First-principles data

ordered Mg₀.₅Zn₀.₅Te in Cm | mBJ | calculated smallest valence-to-conduction band gap at the same k-point 2.809 eV
W2Se3Te in P3m1, -1.2% uniaxial strain along [1-100] | LDA | calculated smallest valence-to-conduction band gap at the same k-point 1.220 eV
ZrSnSe₄, 2D sheet, +2.4% in-plane biaxial strain | r2SCAN | IP 6.37 eV
zinc blende germanium carbide in F4̄3m, +1.2% [111] uniaxial strain | GFN1-xTB (tight binding) | average volume per atom 12.5 Å3/atom
BiSbSe₃ in Cc, (100) biaxial strain, ε = -2% | PBE | calculated electronic band gap 0.67 eV
Sc₂InN₃ in I4/mmm, -1.5% [001] uniaxial strain | PBE (remark: without LO-TO splitting) | ω_max(Γ) 578 cm-1
Ta₄HfC₅ in C2/m | PBEsol | average volume per atom 11.2 Å3/atom
CaF2-type nickel disilicide, +2.25% shear, axes [001] and [110] | PBE | lowest zone-center optical phonon frequency (negative if imaginary) 287.9 cm-1
ordered Mg₀.₅Cd₀.₅Te in P3m1 | PBEsol | shear modulus (VRH average) 11.79 GPa | Hill Young's modulus EH 32.22 GPa | c11 57.41 GPa | c12 34.68 GPa | c13 28.75 GPa
ordered In₀.₅Ga₀.₅S₀.₂₅Se₀.₇₅ in P3m1, +1.5% [11̄00] uniaxial strain | PBE+D3(BJ) | lattice parameter along the a axis 3.892 Å | c 16.10 Å | theoretical density 5.064 g/cm3 | ⟨dNN⟩ 2.544 Å | min. In–1NN distance 2.621 Å | maximum first-shell bond length around indium 2.627 Å
layered lithium cobalt oxide in R3̄m | PBE | average volume per atom 8.2 Å3/atom; vs expt.: volume = 8.04 Å³/atom (298 K, diffraction)
HgPbSTe in P3m1 | rSCAN | DOS near EF (about ±0.2 eV) 0.038 states/eV per atom
TiSSe in P3m1 | LDA | DOS near EF (about ±0.2 eV) 0.271 states/eV per atom | mean carrier speed at the Fermi energy 3.719 10⁵ m/s
NaMn₇O₇F in P3m1, +0.8% [0001] uniaxial strain | PBE (remark: not the ground state) | lattice parameter along the a axis 3.445 Å | c 22.02 Å | theoretical density 3.953 g/cm3 | ⟨dNN⟩ 2.079 Å | min. Mn–1NN distance 2.051 Å | maximum first-shell bond length around manganese 2.137 Å
Ni₄AgCuSb₂ in Pm | PBE | DOS near EF (about ±0.2 eV) 0.675 states/eV per atom
MgZnO2 in R-3m, +2.4% uniaxial strain along [0001], other dimensions held | PBE0@PBE | calculated smallest valence-to-conduction band gap at the same k-point 4.983 eV; vs expt.: MgZnO2 (alloy, P63mc): band gap = 4.5 eV (film)
Mg4GeBr4 in P-43m | r2SCAN (remark: doubtful: it includes the strain energy of another functional's geometry) | E_form -0.91 eV atom⁻¹
Ge4SSe3 in Pm | rev-vdW-DF2 | average volume per atom 22.8 Å3/atom
ordered Sc₀.₅Al₀.₅N in Cm, +3% [001] uniaxial strain | r²SCAN0 | calculated smallest valence-to-conduction band gap at the same k-point 5.484 eV
ordered Hf₀.₅Ti₀.₅S₃, 2D sheet, +1% in-plane biaxial strain | PBEsol | direction-averaged hole mass mh (harmonic mean) 0.496 mₑ | elastic strain energy 1.415 meV atom⁻¹ | mean normal membrane stress (tension positive) 1.301 N/m
Sc3InN4 in C2/m, +0.75% biaxial strain in the (001) plane | PBE | lattice parameter along the a axis 10.76 Å | unit-cell parameter b 3.263 Å | c 5.570 Å | theoretical density 5.272 g/cm3 | ⟨dNN⟩ 2.244 Å | min. N–1NN distance 2.216 Å
ordered W₀.₅Mo₀.₅Se₂, 2D sheet, uniaxial Δa/a0 = +1.6%, with a the shortest lattice vector | GFN1-xTB (tight binding) | elastic strain energy 2.202 meV atom⁻¹ | σ2D (uniaxial, tensile positive) 1.352 N/m
GeBiSbTe4 in I-4m2 | PBE | E_form -0.03 eV atom⁻¹
Nb₂IrCo₅ in Amm2 | r2SCAN | DOS near EF (about ±0.2 eV) 0.790 states/eV per atom